When ZrHfSe$_{4}$ (P$\bar{4}$m2) (P = 2 GPa) is calculated with PBEsol, the lattice parameter a is 4.543 Å, the c-axis length is 6.566 Å, the theoretical density is 7.176 g/cm3, the mean nearest-neighbor separation is 2.648 Å, the smallest first-neighbour distance of selenium is 2.643 Å and the longest Se bond length in the first coordination shell is 3.304 Å.
We ran PBEsol on NiPd$_{2}$Co (Pmm2) and found that its lattice parameter a is 2.636 Å, its lattice parameter b is 3.607 Å, its c-axis length is 5.326 Å, its theoretical density is 10.84 g/cm3 and its mean nearest-neighbor separation is 2.502 Å.
When MnKAs (P4/nmm) is calculated with PBEsol, the lattice parameter a is 4.170 Å, the c-axis length is 8.022 Å, the theoretical density is 4.023 g/cm3 and the mean nearest-neighbor separation is 2.756 Å. Experimentally, it has a = 4.382 Å (powder, 14 K, neutron diffraction).
When Al$_{2}$Ga$_{4}$Sb$_{2}$PN$_{3}$ (Pm) is calculated with PBEsol, the lattice parameter a is 6.994 Å, the lattice parameter b is 3.335 Å, the c-axis length is 9.369 Å, the theoretical density is 4.940 g/cm3, the mean nearest-neighbor separation is 2.080 Å and the conventional-cell β is 92.91 degrees.
When Al$_{2}$PAs (P$\bar{4}$m2) (biaxial ε$_{∥}$ = -1.2%, (001) plane) is calculated with PBE, the lattice parameter a is 3.925 Å, the c-axis length is 5.680 Å, the theoretical density is 3.034 g/cm3, the mean nearest-neighbor separation is 2.408 Å, the smallest first-neighbour distance of arsenic is 2.453 Å and the longest As bond length in the first coordination shell is 2.453 Å.
We ran PBE on cubic double perovskite BiBa$_{2}$SbO$_{6}$ (uniaxial strain ∥ [111]: -2%) and found that its lattice parameter a is 8.655 Å, its theoretical density is 7.190 g/cm3, its mean nearest-neighbor separation is 2.242 Å, its smallest first-neighbour distance of antimony is 2.017 Å, its longest Sb bond length in the first coordination shell is 2.017 Å and its ⟨ε$_{⊥}$⟩ is 0.655 %. As measured, unstrained BiBa2SbO6 (Fm-3m) has a = 8.579 Å (diffraction).
When 9R elemental lithium (R$\bar{3}$m) is calculated with PBEsol, the lattice parameter a is 3.057 Å, the c-axis length is 22.30 Å, the theoretical density is 0.575 g/cm3, the mean nearest-neighbor separation is 3.042 Å and the shortest Li–X distance (X any atom) is 3.042 Å. Experimentally, Li (R-3m) has a = 3.101, c = 22.765 Å (9-layer polytype, polycrystal, 20 K, neutron powder diffraction by Berliner et al.). Experimentally, Li (Im-3m) has a density of 0.53 g/cm³.
We ran PBEsol on B1 potassium fluoride and found that its lattice parameter a is 5.299 Å, its theoretical density is 2.594 g/cm3 and its mean nearest-neighbor separation is 2.649 Å. Experimentally, it has a = 5.33 Å (sodium chloride structure, 298 K) and a density of 2.48 g/cm³ (cubic, 298 K).
When FeInCo$_{3}$O$_{6}$ (Cm) is calculated with PBE+U, the lattice parameter a is 5.803 Å, the lattice parameter b is 3.348 Å, the c-axis length is 14.03 Å and the conventional-cell β is 97.90 degrees.
When Mg2CeCu9 (P63/mmc) (-3% biaxial strain in the (11-20) plane) is calculated with LDA, the lattice parameter a is 4.830 Å, the c-axis length is 15.26 Å, the theoretical density is 7.960 g/cm3, the mean nearest-neighbor separation is 2.444 Å, the smallest first-neighbour distance of cerium is 2.754 Å and the longest Ce bond length in the first coordination shell is 3.332 Å. As measured, unstrained Mg2CeCu9 (hexagonal, ordered CeNi3-derived, P63/mmc) has a = 5.05, c = 16.29 Å (300 K, powder x-ray diffraction).
When wurtzite magnesium telluride (biaxial ε$_{∥}$ = +1%, (0001) plane) is calculated with PBE, the lattice parameter a is 4.653 Å, the c-axis length is 7.437 Å, the theoretical density is 3.618 g/cm3, the mean nearest-neighbor separation is 2.825 Å, the smallest first-neighbour distance of magnesium is 2.825 Å and the longest Mg bond length in the first coordination shell is 2.831 Å. Measurements on unstrained MgTe (P63mc) find a = 4.54, c = 7.395 Å. Measurements on unstrained MgTe (β, wurtzite, P63mc) find a density of 3.81 g/cm³.
We ran PBEsol on AlGa$_{5}$As$_{6}$ (P3m1) (biaxial ε$_{∥}$ = +2.4%, (0001) plane) and found that its lattice parameter a is 4.103 Å, its c-axis length is 19.39 Å, its theoretical density is 4.847 g/cm3, its mean nearest-neighbor separation is 2.456 Å, its smallest first-neighbour distance of arsenic is 2.452 Å and its longest As bond length in the first coordination shell is 2.494 Å.
When CoCuTe3 (C2/m) (-2% biaxial strain in the (001) plane) is calculated with rev-vdW-DF2, the lattice parameter a is 6.574 Å, the lattice parameter b is 3.800 Å, the c-axis length is 17.49 Å, the theoretical density is 7.744 g/cm3, the mean nearest-neighbor separation is 2.561 Å and the smallest first-neighbour distance of cobalt is 2.322 Å.
We ran PBEsol on AlMg (R$\bar{3}$m) (uniaxial strain ∥ [1$\bar{1}$00]: +1.5%) and found that its lattice parameter a is 3.068 Å, its c-axis length is 14.35 Å, its theoretical density is 2.204 g/cm3, its mean nearest-neighbor separation is 2.967 Å, its smallest first-neighbour distance of magnesium is 2.967 Å and its longest Mg bond length in the first coordination shell is 3.068 Å.
We ran PBE on Fe4CoPt3 (I4/mmm) (+2.4% biaxial strain in the (001) plane) and found that its lattice parameter a is 3.902 Å, its c-axis length is 14.31 Å, its theoretical density is 13.22 g/cm3, its mean nearest-neighbor separation is 2.624 Å, its smallest first-neighbour distance of cobalt is 2.601 Å and its longest Co bond length in the first coordination shell is 2.759 Å.
When LaLuSc2O6 (P-3m1) is calculated with r²SCAN, the lattice parameter a is 3.641 Å, the c-axis length is 12.32 Å, the theoretical density is 5.869 g/cm3, the mean nearest-neighbor separation is 2.114 Å, the smallest first-neighbour distance of scandium is 2.030 Å and the longest Sc bond length in the first coordination shell is 2.102 Å.
We ran PBEsol on SnTi$_{2}$PbO$_{6}$ (P4/mmm) (P = 3 GPa) and found that its lattice parameter a is 3.890 Å, its c-axis length is 7.780 Å, its theoretical density is 7.300 g/cm3, its mean nearest-neighbor separation is 2.103 Å, its smallest first-neighbour distance of lead is 2.751 Å and its longest Pb bond length in the first coordination shell is 2.764 Å.
We ran PBE+D3(BJ) on NbW$_{2}$VS$_{8}$ (Pmm2) (uniaxial strain ∥ [100]: +2%) and found that its lattice parameter a is 3.252 Å, its lattice parameter b is 11.91 Å, its c-axis length is 5.490 Å, its theoretical density is 5.997 g/cm3, its mean nearest-neighbor separation is 2.391 Å and its smallest first-neighbour distance of vanadium is 2.360 Å.
When Ni$_{2}$Pd$_{2}$GeSi (P$\bar{6}$m2) is calculated with PBE, the lattice parameter a is 4.051 Å, the c-axis length is 5.567 Å, the theoretical density is 9.046 g/cm3 and the mean nearest-neighbor separation is 2.462 Å.
When CdCoPb$_{2}$O$_{4}$ (P4/mmm) is calculated with PBEsol, the lattice parameter a is 3.805 Å.
We ran PBE on a nanosheet of SnHfSeS$_{3}$ (+0.8% in-plane uniaxial strain perpendicular to the shortest lattice vector) and found that its lattice parameter a is 7.380 Å, its lattice parameter b is 13.15 Å, its mean nearest-neighbor separation is 2.583 Å, its thickness d from the bottommost to the topmost atom is 3.260 Å, its smallest first-neighbour distance of tin is 2.581 Å and its longest Sn bond length in the first coordination shell is 2.682 Å.
We ran PBE on Ge$_{2}$Si (C2/m) (P = 8 GPa) and found that its lattice parameter a is 12.86 Å, its lattice parameter b is 3.887 Å, its c-axis length is 5.486 Å, its theoretical density is 4.640 g/cm3, its mean nearest-neighbor separation is 2.341 Å and its smallest first-neighbour distance of silicon is 2.300 Å.
When ScMn4AlO7 (P63/mmc) is calculated with PBE+U, the lattice parameter a is 3.357 Å and the c-axis length is 33.88 Å.
When Ir$_{5}$Ru (C2/m) (uniaxial strain ∥ [001]: -3.6%) is calculated with r²SCAN, the lattice parameter a is 4.686 Å, the lattice parameter b is 8.228 Å, the c-axis length is 4.525 Å, the theoretical density is 21.29 g/cm3, the mean nearest-neighbor separation is 2.640 Å and the smallest first-neighbour distance of ruthenium is 2.638 Å.
We ran PBE on TiZrHf$_{2}$N$_{4}$ (Pmm2) (biaxial ε$_{∥}$ = +1%, (001) plane) and found that its lattice parameter a is 3.216 Å, its lattice parameter b is 4.538 Å, its c-axis length is 6.311 Å, its theoretical density is 9.953 g/cm3, its mean nearest-neighbor separation is 2.233 Å and its smallest first-neighbour distance of nitrogen is 2.194 Å.
When SnGe2Te3 (P-3m1) (+1.5% uniaxial strain along [11-20]) is calculated with PBEsol, the lattice parameter a is 4.268 Å, the c-axis length is 10.41 Å, the theoretical density is 6.482 g/cm3, the mean nearest-neighbor separation is 2.991 Å, the smallest first-neighbour distance of germanium is 2.965 Å and the longest Ge bond length in the first coordination shell is 2.981 Å.
When Eu$_{3}$GeSi (Cmmm) is calculated with PBE+U, the lattice parameter a is 11.28 Å, the lattice parameter b is 11.34 Å and the c-axis length is 4.719 Å.
When Co$_{5}$Ni$_{4}$Mn (P3m1) (uniaxial strain ∥ [1$\bar{1}$00]: -1.5%) is calculated with PBEsol, the lattice parameter a is 2.427 Å, the c-axis length is 19.91 Å, the theoretical density is 9.455 g/cm3, the mean nearest-neighbor separation is 2.415 Å, the smallest first-neighbour distance of cobalt is 2.368 Å and the longest Co bond length in the first coordination shell is 2.466 Å.
When ZnSiO3 (C2/m) is calculated with PBE, the lattice parameter a is 12.31 Å, the lattice parameter b is 2.855 Å, the c-axis length is 5.818 Å, the theoretical density is 4.775 g/cm3, the mean nearest-neighbor separation is 1.776 Å and the conventional-cell β is 105.8 degrees. In the lab, ZnSiO3 (amorphous) shows a density of 3.86 g/cm³ (glass).
When In$_{2}$PI (R3m) (P = 2 GPa) is calculated with PBE+D3(BJ), the lattice parameter a is 4.113 Å, the c-axis length is 25.37 Å, the theoretical density is 5.194 g/cm3, the mean nearest-neighbor separation is 2.732 Å, the smallest first-neighbour distance of iodine is 3.034 Å and the longest I bond length in the first coordination shell is 3.034 Å.
When Cu$_{3}$ScSe$_{3}$ (R$\bar{3}$) (biaxial ε$_{∥}$ = +1.5%, (0001) plane) is calculated with r²SCAN, the lattice parameter a is 6.920 Å, the c-axis length is 19.13 Å, the theoretical density is 5.933 g/cm3, the mean nearest-neighbor separation is 2.460 Å, the smallest first-neighbour distance of scandium is 2.745 Å and the longest Sc bond length in the first coordination shell is 2.758 Å. Experimentally, unstrained Cu3ScSe3 (trigonal, Cu2Gd2/3Se2 type) has a density of 6.34 g/cm³ (X-ray).
We ran rev-vdW-DF2 on WMo3Te8 (Pmm2) and found that its lattice parameter a is 3.535 Å, its lattice parameter b is 14.07 Å, its c-axis length is 6.123 Å, its theoretical density is 8.136 g/cm3, its mean nearest-neighbor separation is 2.732 Å and its smallest first-neighbour distance of molybdenum is 2.731 Å.